Simulation summary

Crystal; Symmetry; Case; experimental value; Functional; Remark; Result
ZrPt2S3Se3; P3m1; -; -; rVV10; -; mean atomic volume 21.7 Å³ per atom
LaAu; Cmcm; -; -; vdW-DF-cx; -; mean atomic volume 26.7 Å³ per atom
PdSi; P4/nmm; -; PdSi (Pnma): volume 14.51 Å³/atom (diffraction); HSE06; -; mean atomic volume 14.1 Å³ per atom
Hf2ZrS4Te2; P3m1; at 4 GPa; -; HSE06+D3(BJ); -; near-Fermi-level density of states (DOS, window half-width ≈ 0.2 eV) 0.184 states/eV per atom
BaRu2Sn2; I4/mmm; -; -; r²SCAN+rVV10; -; mean atomic volume 23.8 Å³ per atom
Ga2Al2N3P; Cmm2; +1% biaxial strain in the (001) plane; -; HSE06; -; calculated direct band gap 0.951 eV
ilmenite NiTiO3; -; -; ordered moment 2.2 μB (trigonal, for Ni, 4.2 K); PBEsol+U; not the ground state; highest spin magnetic moment among all atomic sites 1.787 μB
K5AuBr4; C2/m; -; -; r2SCAN; -; highest zone-center phonon frequency of the computed cell 134.7 1/cm
SnPbS2; Pm; -; SnPbS2 (Pnma): optical gap 1.05 eV; TASK; doubtful: the cells may differ in a second way, such as a distortion that only some of them made, so their differences needn't come from the stated change; calculated VBM–CBM gap 1.27 eV
zinc blende BeO; -; -; BeO (wurtzite, P63mc): band gap 10.6 eV; B3PW91; -; calculated direct band gap 9.786 eV
CaTlSeCl; R3m; -; -; r²SCAN+rVV10; -; ΔEf -1.78 eV per atom
Cs2AgBiBr6; Fm-3m; +1.5% biaxial strain in the (001) plane, other dimensions held; Cs2AgBiBr6 (Fm-3m): smallest direct gap 2.5 eV (film, optical absorption); WC; -; calculated direct band gap 2.193 eV